Calculations on Ta9Si2B9 (Cmmm) with r²SCAN yield a ρ_calc of 12.76 g/cm³, a decomposition energy (negative if stable) of 69 meV per atom, a cohesive energy (E_coh) of 7.56 eV per atom and a D(E_F) of 0.20 per eV per atom.

Calculations on orthorhombic yttrium indate with HSE yield a volume of 12.9 Å³/atom. In experiments on YInO3 (P63cm), the volume is 13.86 Å³/atom (diffraction).

With NEVPT2, we obtain for HgGa2O4 (Fd-3m) a Co²⁺ ⁴A_2 → ⁴T_1(F) transition energy of 0.83 eV and a Co²⁺ ⁴A_2 → ⁴T_1(P) transition energy of 2.45 eV.

With r²SCAN, we obtain for the (010) facet of Pt3PbSb2 (Cmcm) a workfunction of 4.67 eV.

Calculations on HfTiB4 (P6/mmm) with r²SCAN yield a bulk modulus B of 257 GPa.

Calculations on Si9O17 (Immm) with r²SCAN yield a net magnetic moment μ of 0.00 μ_B/atom.

With r²SCAN, we obtain for the (120) facet of InGaAs2 (Pmc21) a surface energy of 0.54 J/m2.

With r²SCAN, we obtain for the (011) surface of LaOsO3 (Pnma) a surface energy of 1.16 J/m2.

With r2SCAN+rVV10, we obtain for AgGa15O16F16 (P2) a formation energy of -2.34 eV per atom.

With r²SCAN, we obtain for the (0001) facet of KMg4P3 (R-3m) a surface energy of 0.47 J/m2.

Calculations on monoclinic lithium metavanadate with r²SCAN yield a volume of 11.6 Å³/atom.

Calculations on LiInSe (R-3m) with r2SCAN+rVV10 yield a volume of 23.1 Å³/atom.

With derived from HSE06, and from the study of self-trapping (r2SCAN+rVV10, with the carrier's self-interaction removed), with any spin-orbit correction, we obtain for V2TeO7 (Pca21) a calculated E_g (incl. any SOC shift) − STH level depth of 1.59 eV.

Calculations on Sc3W2Si4 (Pnma) with r²SCAN yield a volume of 16.3 Å³/atom.

Calculations on LaInTi2Sb2O12 (P312) with r²SCAN yield a shear modulus G of 66 GPa and a Young's modulus (Y) of 173 GPa.

With r2SCAN+rVV10, we obtain for the (110) facet of LiBeSb (F-43m) a surface energy of 0.92 J/m2.

Calculations on Pr5Si4 (P6/mmm) with r²SCAN yield a shear modulus G of 43 GPa and a Young's modulus (Y) of 107 GPa.

With r²SCAN, we obtain for the (100) surface of Ni7CuGe2Si2 (Pm) a non-dissociative H2 adsorption energy with the r2SCAN functional of -0.42 eV.

Calculations on neodymium(III) nitride (F-43m) with r²SCAN yield a volume of 20.9 Å³/atom. Experimentally, NdN (Fm-3m) has a volume of 16.90 Å³/atom (diffraction).

Calculations on La3Bi2Ga3O12 (Ia-3d) with r²SCAN yield a formation energy of -2.51 eV per atom.

Calculations on Sr3Sn2Se5 (C2) with r2SCAN+rVV10 yield a ρ_calc of 5.03 g/cm³, a decomposition energy (negative if stable) of 37 meV per atom and a cohesive energy (E_coh) of 4.21 eV per atom.

Calculations on RuOsTe4 (P2/m) with HSE yield a calculated band gap E_g of 1.05 eV.

With r2SCAN+rVV10, against HSE06's band edges, we obtain for substitutional P on the S site in thallous thiocarbonate (C2/c) a deepest defect level measured from the nearest band edge of 1.05 eV, a donor ionization energy of 1.58 eV and an acceptor transition level of the dopant relative to the valence-band maximum of 1.05 eV.

Calculations on NaCaAlTeO6 (P312) with r2SCAN+U, scaled to measurement yield a photoluminescence (PL) emission energy of divalent manganese from r2SCAN with a Hubbard U correction of 2.41 eV.

Calculations on LiCa2Mg2AlN4 (C2/m) with r²SCAN yield a ρ_calc of 2.97 g/cm³, a decomposition energy (negative if stable) of 34 meV per atom and a cohesive energy (E_coh) of 4.26 eV per atom.

Calculations on HfTa2B2C2 (P-6m2) (rich: C) with r²SCAN yield a surface energy of the most stable facet and termination in the C-rich limit of 2.46 J/m2 and a WF of the most easily formed facet in its most stable termination at the carbon-rich chemical potential limit of 6.33 eV.

With r²SCAN, we obtain for the (110) facet of HfFeCo (Imma) a surface energy of 2.62 J/m2.

With HSE, we obtain for LiMg14GaS16 (I4/mmm) a net magnetic moment μ of 0.00 μ_B/atom.

Calculations on LaZr2Pt (P42/n) with r²SCAN yield a formation energy of -0.49 eV per atom.

With an optimally tuned hybrid (PBE-based), we obtain for BaMg2Sb2 (P-3m1) an optimally tuned α_SR of 31.2 % and a position variance ⟨r²⟩ − ⟨r⟩² of the tuning Wannier function of 4.25 Å².

With r²SCAN, we obtain for the (0001) facet of Ni2Te (P-3m1) (spin polarisation off) a surface energy of 0.07 J/m2.

With r²SCAN, we obtain for a neutral missing S atom in kappa-Hf9W4S (sulfur chemical potential at its upper limit) a ΔE_f of 3.95 eV.